Mg₂In₂Se₄S [P3̄m1] was studied in r2SCAN+rVV10, where its volume equals 24.8 Å³/atom. Within r2SCAN+U, Mg₇PdMo₁₆O₃₂ [I4̄2m] is found to have a volume of 12.2 Å³/atom. Y₃Sb₂S [P3̄m1] was studied in r2SCAN, where its volume equals 26.9 Å³/atom. Within revTPSS, MgRh₃ [Imm2] is found to have a volume of 14.0 Å³/atom. Within r2SCANh, Ca₁₆TiGe₁₅O₄₈ [P1̄] is found to have a volume of 10.3 Å³/atom. Within r2SCAN, Pd8CuAu2 [C2/m] is found to have a volume of 15.1 Å³/atom. Within r2SCAN+rVV10, BaZnSnS₄ [Fdd2] is found to have a volume of 26.5 Å³/atom. As measured, BaZnSnS4 (Fdd2) has a volume of 26.78 Å³/atom (diffraction). Sb₂OS₂ (antimony oxysulfide) [P4/nmm] was studied in r2SCAN+rVV10, where its volume equals 19.9 Å³/atom. In the lab, Sb2OS2 (P-1) shows a volume of 22.01 Å³/atom (diffraction). La3Mg4Sn4 [Immm] was studied in r2SCAN, where its volume equals 27.7 Å³/atom. ZnTiN₂ (zinc titanium nitride) [R3̄m] was studied in r2SCAN, where its volume equals 9.8 Å³/atom. Ba₅As₂O₂ [Ima2] was studied in r2SCAN+rVV10, where its volume equals 31.8 Å³/atom. Sc₃CuGe₃ [C2/m] was studied in r2SCAN+rVV10, where its volume equals 17.7 Å³/atom. Within HSE06+D3, Sb₂Te₃ (antimony telluride) [Pnma] is found to have a volume of 30.6 Å³/atom. When Sb2Te3 (R-3m) is measured, the volume is 31.24 Å³/atom (diffraction). Co₈Si₁₅P [F4̄3m] (non-spin-polarized) was studied in r2SCAN, where its volume equals 12.5 Å³/atom. YSc₃O₆ [Ia3̄] was studied in HSEsol, where its volume equals 12.3 Å³/atom. Within r2SCAN, Na2BeSnS4 [I-4] is found to have a volume of 22.4 Å³/atom. Within HSE06, CuCdGaTe3 [Cm] is found to have a volume of 30.1 Å³/atom. Ti4N5 [I4/m] was studied in r2SCAN, where its volume equals 10.2 Å³/atom. Pt₄GaSi₃ [Pm] was studied in r2SCAN, where its volume equals 15.2 Å³/atom. Hf₁₂Zn₁₂SiN₄ [F4̄3m] (non-spin-polarized) was studied in r2SCAN, where its volume equals 15.2 Å³/atom. Within PBEsol, Nd₂CoGe₂ [C2/m] is found to have a volume of 20.8 Å³/atom. Within r2SCAN, PrScGe [I4/mmm] is found to have a volume of 25.3 Å³/atom. TaSe [R-3m] was studied in r2SCAN+D4, where its volume equals 21.3 Å³/atom. Cd2SeS [Pna21] was studied in HSE06, where its volume equals 27.2 Å³/atom. Within r2SCAN, VNi₂Ir [P4/mmm] is found to have a volume of 11.9 Å³/atom. Sc16Cu32Ga15Ge [Im-3m] was studied in r2SCAN, where its volume equals 14.4 Å³/atom. Cu₂ZnIn₂S₅ [I4̄2d] was studied in r2SCAN+rVV10, where its volume equals 20.6 Å³/atom. Li₃Ti₂V₃O₁₀ [P1̄] was studied in r2SCAN+U, where its volume equals 10.1 Å³/atom. Co4Pt [I4/m] was studied in r2SCAN+rVV10, where its volume equals 11.7 Å³/atom. fresnoite-type Rb₂V₃O₈ was studied in r2SCAN, where its volume equals 17.1 Å³/atom. Within r2SCAN, Tm₄RuCd₃ [P4/mmm] is found to have a volume of 23.1 Å³/atom. Within B3LYP, ordered Hg₀.₁₂₅Zn₁.₈₇₅GaO₂N [P1] is found to have a volume of 12.3 Å³/atom.